With DFT-PBE, we obtain for triclinic As8Mo2NbTa (P1) a mean atomic volume of 17.8 Å³ per atom.
Calculations on monoclinic C2LiNa3O6 (Cm) with DFT-r2SCAN (remark: doubtful: the cell isn't fully relaxed) yield a mean atomic volume of 11.1 Å³ per atom.
With DFT-PBEsol, we obtain for ilmenite sodium antimonate (R-3) a mean atomic volume of 13.3 Å³ per atom. When NaSbO3 (R-3) is measured, the volume is 12.92 Å³/atom (diffraction).
Calculations on monoclinic C2I2LaY (Cm) with optB88-vdW yield a mean atomic volume of 26.9 Å³ per atom.
Calculations on SnGe (F-43m) with DFT-PBEsol yield a mean atomic volume of 28.5 Å³ per atom.
Calculations on trigonal AlGa5N6 (P31m) with MACE-MPA-0 (machine-learned potential) yield a mean atomic volume of 11.5 Å³ per atom.
With SevenNet-l3i5 (machine-learned potential), we obtain for tetragonal CuRu2Ti (P4/mmm) a mean atomic volume of 14.1 Å³ per atom.
Calculations on Al (Fm-3m) with vdW-DF-cx yield a mean atomic volume of 16.4 Å³ per atom. In the lab, it shows a volume of 16.41 Å³/atom (diffraction).
Calculations on rhombohedral BiSb3 (R3m) with PET-MAD-S 1.6 (machine-learned potential) (remark: doubtful: it relaxed to a cell whose proportions differ from the given one's by over 8%) yield a mean atomic volume of 33.2 Å³ per atom.
With GFN1-xTB (tight binding), we obtain for monoclinic AlAs2Ga3P2 (Pm) a mean atomic volume of 22.7 Å³ per atom.
Calculations on monoclinic AuPt4 (C2/m) with SevenNet-l3i5 (machine-learned potential) yield a mean atomic volume of 16.2 Å³ per atom.
With rev-vdW-DF2, we obtain for rhombohedral GeSb2Se4 (R3m) a mean atomic volume of 26.1 Å³ per atom.
With MACE-MPA-0 (machine-learned potential), we obtain for cubic Al4MgO8Zn (F-43m) a mean atomic volume of 9.7 Å³ per atom.
Calculations on NiAs-type VP (P63/mmc) with DFT-PBE yield a mean atomic volume of 13.4 Å³ per atom. In experiments on it, the volume is 13.62 Å³/atom (diffraction).
With DFT-PBEsol, we obtain for LaBO3 (Pnma) a mean atomic volume of 12.1 Å³ per atom. Measurements on it find a volume of 12.52 Å³/atom (diffraction).
Calculations on InGa2AlSbAs3 (Cm) with DFT-PBE yield a mean atomic volume of 26.6 Å³ per atom.
Calculations on cubic CGe3Si4 (P-43m) with optB88-vdW yield a mean atomic volume of 18.6 Å³ per atom.
With GFN1-xTB (tight binding), we obtain for Sn5Si4Ge (R3m) a mean atomic volume of 27.4 Å³ per atom.
Calculations on rhombohedral BGaP2 (R3m) with DFT-PBEsol yield a mean atomic volume of 15.6 Å³ per atom.
With PET-MAD-S 1.6 (machine-learned potential), we obtain for alpha-Ta2C (P-3m1) a mean atomic volume of 13.8 Å³ per atom. In experiments on it, the volume is 13.77 Å³/atom (293 K, diffraction).
Calculations on monoclinic CPbSiSn (Cm) with DFT (LDA) yield a mean atomic volume of 21.4 Å³ per atom.
With EAM (force field), we obtain for monoclinic CoNi2Pd3 (C2/m) a mean atomic volume of 13.2 Å³ per atom.
Calculations on trigonal HfN3Ti2 (P-3m1) with DFT-PBE yield a mean atomic volume of 10.4 Å³ per atom.
Calculations on GeCrTe3 (R-3) with DFT (LDA) yield a mean atomic volume of 26.6 Å³ per atom. When it is measured, the volume is 27.36 Å³/atom (270 K, diffraction).